Within MS-PBEl, N₂Nb₂RuTi in Imm2 is found to have a density of states within about 0.2 eV of the Fermi level of 0.462 states/eV per atom.
Within r2SCAN+rVV10, Lu3AlO in Pm-3m is found to have a volume of 19 Å³ per atom.
Ag₃LaPt₂ in P6/mmm was studied in r2SCAN, where its volume equals 20 Å³ per atom.
CoMnNi₁₀ in C2/m was studied in PET-OMat-S (machine-learned potential), where its transverse speed of sound in a polycrystal equals 3.231 km/s and its elastic Debye temperature equals 483.0 K.
N₆Ta₅Ti in Imm2 was studied in PBEsol, where its formation energy equals -1.4 eV per atom.
HfN₆Na₂Zr₃ in Cm was studied in optB88-vdW (remark: doubtful: it includes the strain energy of another functional's geometry), where its formation energy equals -1.8 eV per atom.
Ga₃Mg₃PdPt₂ in P6̄2m was studied in PBEsol, where its volume equals 17 Å³ per atom.
Within r2SCAN, IrMo₂Rh in P4/mmm is found to have a density of states within about 0.2 eV of the Fermi level of 0.494 states/eV per atom and a mean Fermi velocity of 7.234 10⁵ m/s.
Within vdW-DF-cx, HfMo₅ in P4/mmm is found to have a density of states within about 0.2 eV of the Fermi level of 0.529 states/eV per atom.
Within MACE-MPA-0 (machine-learned potential), AlAs₃In₄Sb₂ in R3m ((0001) in-plane biaxial strain of -1.5%) is found to have an energy relative to the unstrained cell of 4.058 meV/atom and a mean in-plane stress, positive in tension of -1.419 GPa.
K₅PS in P4/mmm was studied in SevenNet-l3i5 (machine-learned potential) (remark: without LO-TO splitting), where its highest zone-center phonon frequency equals 170 cm⁻¹.
In the lab, unstrained LiO (P63/mmc) shows an optical gap of 3.0 eV (powder, 295 K, UV/Vis diffuse reflectance). Within HSE06, dilithium peroxide in P6̄2m (uniaxial strain ∥ [11̄00]: +2%) is found to have a calculated smallest direct gap of 5.092 eV.
Within HSE06, Al₂B₃N₅ in Imm2 (+2% biaxial strain in (001), no Poisson relaxation) is found to have a calculated band gap of 4.5 eV.
Within r2SCAN, CGeSn₂ in Fmm2 is found to have a density of 5.304 g/cm³, a mean distance to the nearest neighbour of 2.093 Å, a lattice constant a of 3.158 Å, a lattice constant b of 13.43 Å, a lattice constant c of 9.508 Å and a mean distance from the Sn site to its first shell of neighbours of 2.252 Å.
Within HSE06, AuSr₂ in I4/mmm is found to have a volume of 37 Å³ per atom.
In experiments on unstrained BN (phase not stated), the band gap is 6.4 eV (300 K, indirect). w-boron nitride in P6₃mc (uniaxial strain ∥ [112̄0]: +1.2%) was studied in r2SCAN, where its calculated band gap equals 5.7 eV.
CdS₃SeZn₃ in Pmm2 was studied in r2SCAN+D3(BJ), where its formation energy equals -0.9 eV per atom.
AgAs₃Au₄Ba₂ in P4̄m2 (fixed Ba₂AgAu₄Sb₃ cell) was studied in PET-OMAD-S (machine-learned potential), where its lowest optical phonon at the zone centre (negative if imaginary) equals -30.68 cm⁻¹.
AgIn₃Rh₂ in P4/mmm was studied in LDA, where its formation energy equals -0.3 eV per atom.
Au₂GeSiSr₂ in P4mm (fixed Sr₂Rh₂GeSi cell) was studied in r2SCAN, where its resistivity times mean free path, ρλ (along c) equals 43.77 10⁻¹⁶ Ω m².
Within WC, Al₂IrPt in Cmmm is found to have a density of states within about 0.2 eV of the Fermi level of 0.236 states/eV per atom and a mean Fermi velocity of 9.106 10⁵ m/s.
Ba₂O₄Ta in I4/mmm (4 GPa) was studied in OFR2, where its volume equals 15 Å³ per atom.
stannic selenide in I4̄2d (uniaxial strain ∥ [110]: -3%) was studied in HSE06 (remark: without LO-TO splitting), where its highest zone-center phonon frequency equals 247 cm⁻¹.
AgAlTa in Imma was studied in r2SCAN, where its formation energy equals 0.0 eV per atom.